{"formula": "HfGeO4 (hafnium germanate)", "sg": "P-421m", "xc": "PBEsol", "elastic modulus C13 [GPa]": 156.0, "elastic modulus C33 [GPa]": 477.4, "elastic modulus C44 [GPa]": 117.2, "VRH Poisson's ratio": 0.279, "isotropic aggregate V_P [km/s]": 6.862, "polycrystalline transverse sound velocity [km/s]": 3.799}
{"formula": "In3GaO6", "sg": "R3", "xc": "PBEsol", "calculated band gap E_g [eV]": 1.32}
{"formula": "Zr2TiSe6", "case": "sheet", "xc": "HSE06", "remark": "doubtful: the step to a band edge, which was taken from another method's bands, may not hold here", "calculated lowest direct bandgap [eV]": 1.227}
{"formula": "InGaS3", "sg": "C2/m", "case": "ε_biax = -2% in the (100) plane", "xc": "PBE", "lattice parameter along the a axis [Å]": 17.77, "lattice constant b [Å]": 3.722, "length of lattice vector c [Å]": 7.076, "density [g/cm^3]": 4.056, "average nearest-neighbor distance ⟨d_NN⟩ [Å]": 2.353, "shortest bond length from Ga to its first coordination sphere [Å]": 2.289}
{"formula": "WMoS2Se2", "case": "sheet", "xc": "PBE", "CBM depth below vacuum [eV]": 4.00}
{"formula": "FeCo", "sg": "Pm-3m", "case": "at the lattice parameters of BeCo", "xc": "PBE", "isotropic aggregate V_P [km/s]": 8.187, "polycrystalline transverse sound velocity [km/s]": 3.777, "Debye characteristic temperature from elastic data [K]": 616.0}
{"formula": "IrCu", "sg": "Cmmm", "xc": "PBEsol", "DOS within ~0.2 eV of E_F [states/eV per atom]": 0.989, "mean carrier speed at the Fermi energy [10⁵ m/s]": 4.214}
{"formula": "TaWSe2Te2", "sg": "P3m1", "case": "ε_biax = -0.75% in the (0001) plane", "xc": "PBE+D3(BJ)", "out-of-plane strain normal to (0001) [%]": 0.443}
{"formula": "HfGeSiO6", "sg": "P2", "xc": "PBEsol", "remark": "doubtful", "harmonic mean of the directional hole effective masses [mₑ]": 2.571}
{"formula": "Ca2AlBiO6", "sg": "Fm-3m", "xc": "SevenNet-l3i5 (machine-learned potential)", "formation enthalpy [eV atom⁻¹]": -2.14}
{"formula": "CsAlMo2O8 (caesium aluminium molybdate)", "sg": "P-3m1", "xc": "PBEsol", "remark": "without LO-TO splitting", "top zone-centre optical mode [cm^-1]": 996}
{"formula": "Cu2NiSn", "sg": "Amm2", "xc": "SevenNet-0 (machine-learned potential)", "average volume per atom [A^3/atom]": 13.8, "measured": "Cu2NiSn (Fm-3m): volume 13.26 Å³/atom (diffraction)"}
{"formula": "PbCdS2", "sg": "P4/mmm", "case": "at the lattice parameters of SnCdS2", "xc": "PBEsol", "average nearest-neighbor distance ⟨d_NN⟩ [Å]": 2.779, "average nearest-neighbor distance at the 6-coordinate Pb site [Å]": 2.784}
{"formula": "HfSiO4 (hafnium(IV) silicate)", "sg": "P2", "xc": "r2SCAN", "lattice parameter along the a axis [Å]": 5.694, "lattice constant b [Å]": 6.156, "length of lattice vector c [Å]": 9.469, "density [g/cm^3]": 4.064, "average nearest-neighbor distance ⟨d_NN⟩ [Å]": 1.702, "lattice angle β of the conventional cell [degrees]": 92.04, "measured": "HfSiO4 (zircon type (hafnon), I41/amd): density 6.97 g/cm³ (synthetic)"}
{"formula": "CuZnH4", "sg": "Cmmm", "xc": "PBE", "density [g/cm^3]": 4.089, "average nearest-neighbor distance ⟨d_NN⟩ [Å]": 1.723, "lattice parameter along the a axis [Å]": 6.505, "lattice constant b [Å]": 6.740, "length of lattice vector c [Å]": 2.463, "average nearest-neighbor distance at the 6-coordinate Cu site [Å]": 1.802}
{"formula": "Hf3V2N5", "sg": "R-3m", "case": "+1% biaxial strain in the (0001) plane", "xc": "LDA", "DOS within ~0.2 eV of E_F [states/eV per atom]": 0.501}
{"formula": "MnFeNi6", "sg": "P4/mmm", "case": "-1.2% biaxial strain in the (110) plane", "xc": "PW91", "DOS within ~0.2 eV of E_F [states/eV per atom]": 0.802, "spin polarisation near the Fermi level [%]": -32.18, "max. atomic spin moment m_s [μ_B]": 3.265}
{"formula": "YFeBC", "sg": "P4mm", "xc": "MACE-MPA-0 (machine-learned potential)", "Hill shear modulus [GPa]": 26.53, "Hill-averaged Young's modulus [GPa]": 75.13, "elastic modulus C11 [GPa]": 243.8, "elastic modulus C12 [GPa]": 89.52, "elastic modulus C13 [GPa]": 107.5, "elastic modulus C33 [GPa]": 245.4}
{"formula": "face-centered cubic gold", "xc": "PBEsol+D3(BJ)", "average volume per atom [A^3/atom]": 16.7, "measured": "volume 16.88 Å³/atom (293 K, diffraction)"}
{"formula": "PdNi3Si8", "sg": "Cmmm", "xc": "PET-OMat-S (machine-learned potential)", "softest optical mode frequency at q = 0 (negative if unstable) [cm^-1]": 56.21}
{"formula": "4H-barium ruthenium trioxide", "sg": "P63/mmc", "xc": "PBEsol", "lattice parameter along the a axis [Å]": 5.703, "length of lattice vector c [Å]": 9.455, "density [g/cm^3]": 7.143, "average nearest-neighbor distance ⟨d_NN⟩ [Å]": 2.159, "measured": "a = 5.729, c = 9.5 Å (4-layer polytype, single crystal, single-crystal X-ray diffraction)"}
{"formula": "HfZrS4", "case": "two-dimensional crystal, uniaxially strained by +3.6% along a shortest lattice vector", "xc": "PBE", "calculated lowest direct bandgap [eV]": 1.336}
{"formula": "Pd8Ge3Si", "sg": "Pmm2", "case": "at 4 GPa", "xc": "LDA", "average volume per atom [A^3/atom]": 13.9}
{"formula": "Ru4GeP", "sg": "P4mm", "xc": "PET-OMat-S (machine-learned potential)", "average volume per atom [A^3/atom]": 14.3}
{"formula": "Janus SnSSe", "xc": "PBEsol+D3(BJ)", "average volume per atom [A^3/atom]": 22.4}
{"formula": "KRb3Ni2O4", "sg": "Amm2", "xc": "r2SCAN", "max. atomic spin moment m_s [μ_B]": 1.280}
{"formula": "SrCaPb2O6", "sg": "I-42m", "case": "at the lattice parameters of SrCaSn2O6", "xc": "MACE-MPA-0 (machine-learned potential)", "remark": "without LO-TO splitting", "top zone-centre optical mode [cm^-1]": 783}
{"formula": "Pb2RuSnO6", "sg": "P4/mmm", "xc": "PBE", "formation enthalpy [eV atom⁻¹]": -1.12}
{"formula": "TaW2Fe9", "sg": "R-3m", "xc": "PBE", "lattice parameter along the a axis [Å]": 5.142, "length of lattice vector c [Å]": 18.77}
{"formula": "Ga4AsSb3", "sg": "Amm2", "case": "+1% uniaxial deformation along [010], cell otherwise fixed", "xc": "SevenNet-0+D3(BJ) (machine-learned potential)", "strain energy [meV/atom]": 0.591, "axial stress under uniaxial loading (tensile positive) [GPa]": 0.701}
{"formula": "Cd2ZnSTe2", "sg": "Imm2", "case": "-1% biaxial strain in the (001) plane", "xc": "LDA", "lattice parameter along the a axis [Å]": 4.191, "lattice constant b [Å]": 4.251, "length of lattice vector c [Å]": 18.32, "density [g/cm^3]": 5.878, "average nearest-neighbor distance ⟨d_NN⟩ [Å]": 2.553, "shortest bond length from Cd to its first coordination sphere [Å]": 2.522}
{"formula": "MgZn3O4", "sg": "P3m1", "case": "+3% biaxial strain in the (0001) plane", "xc": "PBE", "harmonic mean of the directional hole effective masses [mₑ]": 0.841, "strain energy [meV/atom]": 13.22, "average in-plane normal stress (+ tensile, − compressive) [GPa]": 5.548}